Calculated properties

formula, space group, case, theory, remark, result, observed
tetragonal O2PbZn, P4mm, -0.8% uniaxial deformation along [110], vdW-DF-cx, doubtful: it relaxed to a cell whose proportions differ from the given one's by over 8%, energy difference ΔE with respect to the unstrained lattice 0.554 meV/atom; uniaxial stress (tension positive) -1.496 GPa, -
D022 Ni3V, -, +1% uniaxial deformation along [001], LDA, -, density of states within about 0.2 eV of the Fermi energy 0.668 states/eV per atom; average band velocity magnitude at EF 2.741 10⁵ m/s, -
orthorhombic Mo5Ta, Cmmm, -, PBE, -, volume 16.2 Å3/atom, -
triclinic AlAsGaN, P1, -, r2SCAN, -, formation enthalpy -0.42 eV/atom, -
BaSrTi2O6, Pmm2, -, PBEsol+U, -, theoretical VBM–CBM gap 2.17 eV, "Ba0.5Sr0.5TiO3 (alloy, Pm-3m): optical gap 3.2 eV (film, spin-coated at 8000 rpm on Si(100), annealed 850 C, reflectance Tauc plot)"
TiHfCN, R3m, -, PBEsol, -, density 9.757 g cm⁻³; nearest-neighbor distance averaged over all atoms 2.186 Å; a 3.125 Å; lattice parameter c 15.24 Å; avg. NN distance at the Hf site (6 neighbors) 2.239 Å, -
cubic AlGa3N4, P-43m, (001) in-plane biaxial strain of +1%, r²SCAN+D3(BJ), -, energy difference ΔE with respect to the unstrained lattice 1.598 meV/atom; mean in-plane stress (negative in compression) 2.598 GPa, -
NbSi4C5, R3m, -, PET-OMat-S (machine-learned potential), -, VRH shear modulus G 97.70 GPa; Young's modulus E in the Hill approximation 251.6 GPa; elastic tensor component C11 399.1 GPa; elastic tensor component C12 103.0 GPa; elastic tensor component C13 78.74 GPa; elastic tensor component C33 457.4 GPa, -
cubic F6GeInNa, F-43m, -, PET-MAD-S 1.6 (machine-learned potential), without LO-TO splitting, highest optical phonon frequency at Γ 600 cm-1, -
cubic TiN (titanium nitride), Fm-3m, keeping the HfN lattice, optB88-vdW, -, theoretical VBM–CBM gap 0.00 eV, "unstrained TiN (rock-salt (B1), Fm-3m): band gap 0 eV (a metal, no gap)"
orthorhombic Ga2STe, Fmmm, -, PET-MAD-S 1.6 (machine-learned potential), -, volume 25.6 Å3/atom, -
TaNbP2, Imm2, +3% shear strain between [010] and [001], PBE, -, energy difference ΔE with respect to the unstrained lattice 4.492 meV/atom; shear stress 3.127 GPa, -
trigonal HfPtS2Se2, P3m1, -, PBE+D3(BJ), -, formation enthalpy -1.01 eV/atom, -
rhombohedral GaInO3, R-3, -, MACE-MPA-0 (machine-learned potential), -, volume 11.5 Å3/atom, GaInO3 (P63/mmc): volume 11.42 Å³/atom (diffraction)
triclinic Br2Cl6TaY, P1, "+1% strain along the [001] axis, no transverse cell relaxation", PBE+D3(BJ), -, nearest-neighbor distance averaged over all atoms 2.421 Å; shortest bond length from Br to its first coordination sphere 2.530 Å; first-shell Br bond distance (max.) 2.610 Å, -
hexagonal MnPbS3, P6_3mc, -, LDA, doubtful, density of states within about 0.2 eV of the Fermi energy 0.235 states/eV per atom; spin polarization P close to the Fermi level -3.14 %, -
monoclinic Ge2HfN8Si3, C2, (001) in-plane biaxial strain of -3%, rSCAN, -, conduction-band effective mass 0.47 m0, -
3R-MoSSe, R3m, -3% biaxial strain in the (0001) plane, GFN1-xTB (tight binding), doubtful: it relaxed to a cell whose proportions differ from the given one's by over 8%, energy difference ΔE with respect to the unstrained lattice 18.75 meV/atom; mean in-plane stress (negative in compression) -5.673 GPa, -
monoclinic AlCd3GaO8Sn, Cm, (010) in-plane biaxial strain of -2%, PBE, -, energy difference ΔE with respect to the unstrained lattice 7.154 meV/atom; mean in-plane stress (negative in compression) -4.173 GPa, -
hexagonal GaInO6Y2, P-6m2, -, HSEsol, -, theoretical minimum vertical band gap 4.155 eV, -
tetragonal MoO9W2, P4/mmm, 2 GPa, r2SCAN, -, ΔV/V0 -0.794 %, -
Tb3Al, Pm-3m, +2% uniaxial strain along [111], PBE, -, magnetic moment per atom 4.47 μB/atom, -
tetragonal Ge5Si4Sn, I-4m2, -, HSE06, -, theoretical VBM–CBM gap 0.79 eV, -
Ni4MgSi, P-6m2, at 10 GPa, revPBE, -, density of states within about 0.2 eV of the Fermi energy 0.623 states/eV per atom, -